Calculated properties

1. Zn2RbBO3Br2 in R32, no. 155: r2SCAN lowest zone-centre optic mode frequency (negative when imaginary) 31.91 cm^-1, orientationally averaged electronic relative permittivity εr,∞ 2.545, directionally averaged long-wavelength refractive index 1.595
2. AuNO2F6 in P2/m: TASK (remark: doubtful) direction-averaged hole mass mh (harmonic mean) 3.618 m₀
3. Zn4Ni2Y in I4/mmm, no. 139: SCAN+rVV10 heat of formation -0.32 eV per atom
4. AuCuPdTi in I-4m2, no. 119: PBEsol (remark: without LO-TO splitting) ω_max(Γ) 228 cm^-1
5. Co3Ni2Cu in P4/mmm, no. 123, using the PtNi2Co3 cell parameters: OFR2 density of states within about 0.2 eV of the Fermi energy 0.964 states/eV per atom, spin polarization P close to the Fermi level -68.38 %, largest atomic spin magnetic moment 1.851 Bohr magnetons
6. Zn2ZrLaSb2 in P-3m1, no. 164: r2SCAN out-of-plane (c-axis) ρλ product 19.88 10⁻¹⁶ Ω m²
7. Lu2Si2O7 in Fd-3m: r2SCAN+rVV10 me* 1.21 m₀
8. BiPtTe in Pmn21, no. 31: r2SCAN+SOC heat of formation -0.29 eV per atom
9. CsAgBr2 in R-3m, on the lattice of RbAgBr2: r2SCAN lowest zone-centre optic mode frequency (negative when imaginary) 59.82 cm^-1, orientationally averaged electronic relative permittivity εr,∞ 3.633, directionally averaged long-wavelength refractive index 1.906, signed birefringence (nε − nω) -0.070
10. tetrataenite (FeNi), +1.2% shear deformation between [001] and [100]: r2SCAN density of states within about 0.2 eV of the Fermi energy 0.628 states/eV per atom, ⟨vF⟩ 4.886 10⁵ m/s, spin polarization P close to the Fermi level -53.00 %, largest atomic spin magnetic moment 2.964 Bohr magnetons, strain energy 0.574 meV per atom, shear component of the stress tensor 1.408 GPa [experimental value: unstrained Fe0.5Ni0.5 (alloy, Fm-3m): ordered moment 2.6 μB (for Fe, neutron diffraction and magnetometry)]
11. LaBa2O3F in P4/nmm, no. 129: PBEsol me* 0.76 m₀
12. Au2Si in Fm-3m, no. 225: HSE06 density of states within about 0.2 eV of the Fermi energy 0.309 states/eV per atom, ⟨vF⟩ 13.65 10⁵ m/s
13. Hg4MgSeTe4 in Imm2, no. 44, under 4 GPa pressure: LDA mean atomic volume 30.1 Å^3/atom
14. Ga2In2NSb3 in P3m1, no. 156: r2SCAN mean atomic volume 26.7 Å^3/atom
15. BeMgCd2Te4 in Cm: PET-OMAD-S (machine-learned potential) heat of formation -0.44 eV per atom
16. Pt10RhIr in I4/mmm, no. 139, under 3 GPa pressure: r2SCAN relative change in volume ΔV/V0 -1.043 %
17. In4P2AsSb in P-42m, no. 111: PET-OMAD-S (machine-learned potential) incompressibility 54 GPa
18. SrPbF6 (strontium hexafluoroplumbate) in Fm-3m, no. 225: PBEsol heat of formation -2.70 eV per atom
19. TiTaHfSi6 in P2, no. 3: PET-OMAD-S (machine-learned potential) lowest zone-centre optic mode frequency (negative when imaginary) 99.45 cm^-1
20. Ga2Al2GeSb2Te in C2, no. 5: HSE06 calculated band gap Eg 1.27 eV
21. Sr2CP2BrI in Cm, no. 8: r2SCAN heat of formation -1.16 eV per atom
22. Sb2CrO2Te3 in I4/mmm, no. 139: r2SCAN magnetization M 0.37 μ_B/atom
23. RhPTe in P213, no. 198: PBEsol calculated smallest direct gap 1.080 eV
24. beta-AuSe in C2/m, +1.5% uniaxial strain along [001]: rVV10 mean atomic volume 24.3 Å^3/atom [experimental value: unstrained AuSe (C2/m): volume 23.02 Å³/atom (diffraction)]
25. SnHg4Se5 in I4/mmm, no. 139: MACE-MPA-0 (machine-learned potential) (remark: without LO-TO splitting) ω_max(Γ) 129 cm^-1
26. MgZn2N2 in P-3m1, +2% biaxial strain in the (0001) plane, other dimensions held: HSE06 calculated band gap Eg 1.33 eV
27. Cs2AuH5 in I4mm: PBEsol mean atomic volume 22.2 Å^3/atom
28. InGaPAs in R3m, -4.5% biaxial strain in the (0001) plane: MS-B86bl mean atomic volume 23.1 Å^3/atom
29. Zn4AuCu3 in P4/mmm, no. 123: MS-B86bl density of states within about 0.2 eV of the Fermi energy 0.249 states/eV per atom
30. LuSbBr6 in C2, no. 5: r2SCAN+D3(BJ) (remark: doubtful) me* 1.25 m₀
31. Zn2Ir4TaHf in P4/mmm, no. 123: HSE06 (remark: doubtful: it includes the strain energy of another functional's geometry) heat of formation -0.80 eV per atom
32. In2CrY6N3 in C2/m, no. 12: r2SCAN mean atomic volume 20.9 Å^3/atom